Simulation summary

Within MACE-MPA-0 (machine-learned potential), Zr$_{4}$Ti$_{2}$MoBi (Amm2, #38) (remark: without LO-TO splitting) is found to have a highest phonon wavenumber at q = 0 (without LO–TO splitting) of 191 cm-1.

Al$_{5}$GaP$_{5}$As (Pmm2, #25) was studied in GFN1-xTB (tight binding) (remark: without LO-TO splitting), where its highest phonon wavenumber at q = 0 (without LO–TO splitting) equals 419 cm-1.

Within PET-OMAD-S (machine-learned potential), Ba$_{2}$BiI (R-3m, #166) (remark: without LO-TO splitting) is found to have a highest phonon wavenumber at q = 0 (without LO–TO splitting) of 95 cm-1.

Within SevenNet-0 (machine-learned potential), SrGeH$_{6}$ (Fm-3m, #225) (remark: without LO-TO splitting) is found to have a highest phonon wavenumber at q = 0 (without LO–TO splitting) of 1852 cm-1.

AgCu2BiSe4 (I-42m) was studied in HSE06 (remark: without LO-TO splitting), where its highest phonon wavenumber at q = 0 (without LO–TO splitting) equals 197 cm-1.

Within HSE06, MgNa$_{2}$SnS$_{4}$ (I-4, #82) (remark: doubtful: it relaxed to a cell whose proportions differ from the given one's by over 8%; without LO-TO splitting) is found to have a highest phonon wavenumber at q = 0 (without LO–TO splitting) of 362 cm-1.

Within r2SCAN, Fe$_{3}$N$_{2}$ (R-3c, #167) (remark: without LO-TO splitting) is found to have a highest phonon wavenumber at q = 0 (without LO–TO splitting) of 636 cm-1.

Within PET-OMat-S (machine-learned potential), Al$_{3}$Co$_{4}$Ag (P3m1, #156) (remark: without LO-TO splitting) is found to have a highest phonon wavenumber at q = 0 (without LO–TO splitting) of 374 cm-1.

CoCu8 (I4/mmm) was studied in EAM (force field) (remark: without LO-TO splitting), where its highest phonon wavenumber at q = 0 (without LO–TO splitting) equals 246 cm-1.

Within SevenNet-0+D3(BJ) (machine-learned potential), Al$_{3}$InS$_{4}$F$_{4}$ (P3m1, #156) (remark: without LO-TO splitting) is found to have a highest phonon wavenumber at q = 0 (without LO–TO splitting) of 791 cm-1.

Within MACE-MPA-0 (machine-learned potential), ordered Rb$_{0.5}$K$_{0.5}$O$_{3}$ (C2/m, #12) (remark: doubtful: it relaxed to a cell whose proportions differ from the given one's by over 8%; without LO-TO splitting) is found to have a highest phonon wavenumber at q = 0 (without LO–TO splitting) of 1259 cm-1.

Within SevenNet-0 (machine-learned potential), MnCo4Pt (P2/m) (remark: without LO-TO splitting) is found to have a highest phonon wavenumber at q = 0 (without LO–TO splitting) of 303 cm-1.

Within PBEsol, Cr$_{2}$Te$_{3}$ (R-3, #148) (remark: without LO-TO splitting) is found to have a highest phonon wavenumber at q = 0 (without LO–TO splitting) of 232 cm-1.

Within vdW-DF2, KAgO$_{2}$ (C2/m, #12) (remark: without LO-TO splitting) is found to have a highest phonon wavenumber at q = 0 (without LO–TO splitting) of 498 cm-1.

Within PBEsol, FePd$_{2}$Rh (I-4m2, #119) (remark: without LO-TO splitting) is found to have a highest phonon wavenumber at q = 0 (without LO–TO splitting) of 232 cm-1.

Within MACE-MPA-0 (machine-learned potential), Mg$_{4}$CdHgS$_{6}$ (P1, #1) (remark: without LO-TO splitting) is found to have a highest phonon wavenumber at q = 0 (without LO–TO splitting) of 320 cm-1.

Within PET-OMat-S (machine-learned potential), Fe$_{3}$Ni$_{4}$Si (I4/mmm, #139) (remark: without LO-TO splitting) is found to have a highest phonon wavenumber at q = 0 (without LO–TO splitting) of 320 cm-1.

Within MACE-MPA-0 (machine-learned potential), Ag$_{2}$PdAl$_{3}$ (P3m1, #156) (remark: without LO-TO splitting) is found to have a highest phonon wavenumber at q = 0 (without LO–TO splitting) of 287 cm-1.

Within HSE06+D3, β-InSe (ε_[0001] = -1%, uniaxial) (remark: without LO-TO splitting) is found to have a highest phonon wavenumber at q = 0 (without LO–TO splitting) of 230 cm-1. Experiment gives unstrained InSe (P63/mmc) a highest zone-centre phonon of 227 cm⁻¹ (micro-Raman at room temperature).

Within MACE-MPA-0 (machine-learned potential), In2CuCrS4 (Amm2) (remark: without LO-TO splitting) is found to have a highest phonon wavenumber at q = 0 (without LO–TO splitting) of 262 cm-1.

Within PBEsol, Y$_{3}$In$_{2}$N$_{5}$ (Immm, #71) (remark: without LO-TO splitting) is found to have a highest phonon wavenumber at q = 0 (without LO–TO splitting) of 570 cm-1.

Within PBEsol, MnFe3C4 (Pmm2) (remark: without LO-TO splitting) is found to have a highest phonon wavenumber at q = 0 (without LO–TO splitting) of 762 cm-1.

Within PET-OMAD-S+D3(BJ) (machine-learned potential), C12H14N4O6Zn (P-1) (at 0.5 GPa) (remark: without LO-TO splitting) is found to have a highest phonon wavenumber at q = 0 (without LO–TO splitting) of 3134 cm-1.

RhPS (Pmn21) was studied in PET-MAD-S 1.6 (machine-learned potential) (remark: without LO-TO splitting), where its highest phonon wavenumber at q = 0 (without LO–TO splitting) equals 440 cm-1.

Ni$_{2}$AgSb (P4/mmm, #123) was studied in PET-OMat-S (machine-learned potential) (remark: without LO-TO splitting), where its highest phonon wavenumber at q = 0 (without LO–TO splitting) equals 200 cm-1.

Within MACE-MPA-0 (machine-learned potential), CdSrSc$_{4}$O$_{8}$ (P-31m, #162) (remark: without LO-TO splitting) is found to have a highest phonon wavenumber at q = 0 (without LO–TO splitting) of 691 cm-1.

Within PBEsol, Y2CoPt3Si4 (P-4m2) (remark: without LO-TO splitting) is found to have a highest phonon wavenumber at q = 0 (without LO–TO splitting) of 406 cm-1.

Within SevenNet-0 (machine-learned potential), MgCu4P2 (R-3m) (remark: without LO-TO splitting) is found to have a highest phonon wavenumber at q = 0 (without LO–TO splitting) of 274 cm-1.

Ca3Fe2O5I2 (I4/mmm) was studied in MACE-MPA-0 (machine-learned potential) (remark: without LO-TO splitting), where its highest phonon wavenumber at q = 0 (without LO–TO splitting) equals 659 cm-1.

ordered Mg$_{0.25}$Hg$_{0.75}$S (C2/m, #12) was studied in PET-OMAD-S (machine-learned potential) (remark: without LO-TO splitting), where its highest phonon wavenumber at q = 0 (without LO–TO splitting) equals 324 cm-1.

Within PET-OMAD-S (machine-learned potential), Zn$_{5}$Sc$_{3}$ (Cmmm, #65) (remark: without LO-TO splitting) is found to have a highest phonon wavenumber at q = 0 (without LO–TO splitting) of 248 cm-1.

LaMn2Sn2 (I4/mmm) was studied in PET-OMat-S (machine-learned potential) (remark: without LO-TO splitting), where its highest phonon wavenumber at q = 0 (without LO–TO splitting) equals 204 cm-1.